First-principles data

PW91 predicts that tetragonal ordered Fe₂As₀.₅P₀.₅ in P4mm has an electronic density of states near the Fermi level (within about 0.4 eV) of 1.006 states/eV per atom and a maximum local spin moment of 2.111 Bohr magnetons.
DFT (LDA) gives trigonal NbHf₃Se₂Te₆ in P3m1 an electronic density of states near the Fermi level (within about 0.4 eV) of 0.524 states/eV per atom.
WC gives In in R-3m (remark: doubtful) an electronic density of states near the Fermi level (within about 0.4 eV) of 0.453 states/eV per atom.
DFT (r2SCAN) gives monoclinic Ge₂Si₄C in Cm an electronic density of states near the Fermi level (within about 0.4 eV) of 0.052 states/eV per atom.
SCAN gives orthorhombic SnSi₁₁ (tin silicide) in C222 (at 6 gigapascals) an electronic density of states near the Fermi level (within about 0.4 eV) of 0.333 states/eV per atom.
DFT (r2SCAN) predicts that TaNbO4 in Pmmm (-1.2% uniaxial strain along [010]) has an electronic density of states near the Fermi level (within about 0.4 eV) of 0.396 states/eV per atom and a longitudinal stress in uniaxial tension (+) or compression (−) of -5.501 GPa.
DFT (LDA) gives WFe in Cmmm an electronic density of states near the Fermi level (within about 0.4 eV) of 0.898 states/eV per atom and a maximum local spin moment of 1.831 Bohr magnetons.
DFT-PBE predicts that HfZr5N6 in P-6m2 has an electronic density of states near the Fermi level (within about 0.4 eV) of 0.272 states/eV per atom.
DFT-PBE gives Au4Co2Pd3Sb3 in P3m1 an electronic density of states near the Fermi level (within about 0.4 eV) of 0.768 states/eV per atom, a spin polarisation near the Fermi level of -39.43 % and a maximum local spin moment of 2.045 Bohr magnetons.
DFT (r2SCAN) gives trigonal ZrTa₂C₃ (zirconium tantalum carbide) in P3̄m1 (+3.6% biaxial strain in (0001), no Poisson relaxation) an electronic density of states near the Fermi level (within about 0.4 eV) of 0.276 states/eV per atom, a strain energy of 61.72 meV per atom and a ⟨σ∥⟩ (tension positive) of 21.91 GPa.
DFT-PBE predicts that anti-Th3P4-type La₄Sb₃ (-0.8% [111] uniaxial strain) has an electronic density of states near the Fermi level (within about 0.4 eV) of 0.954 states/eV per atom, a strain energy of 0.385 meV per atom and a longitudinal stress in uniaxial tension (+) or compression (−) of -0.473 GPa.
DFT-PBE gives NaFe4Sb12 in Im-3 an electronic density of states near the Fermi level (within about 0.4 eV) of 0.632 states/eV per atom, a spin polarisation near the Fermi level of -68.46 % and a maximum local spin moment of 0.830 Bohr magnetons. Experimentally, NaFe4Sb12 (Im-3) has an ordered moment of 0.25 μB (for Fe).